First-principles data

DFT-r2SCAN gives strontium metaniobate (SrNb2O6) in Pmm2 a volume of 14 Å^3/atom. In the lab, SrNb2O6 (P21/c) shows a volume of 13.18 Å³/atom (diffraction).
DFT-PBE gives CsRbAu2 in I41/amd a volume of 48 Å^3/atom.
DFT-r2SCAN gives Mg5Ir2Pt in P4/nmm a volume of 16 Å^3/atom.
r²SCAN+rVV10 gives RaAl2Te4 in Fddd a volume of 37 Å^3/atom.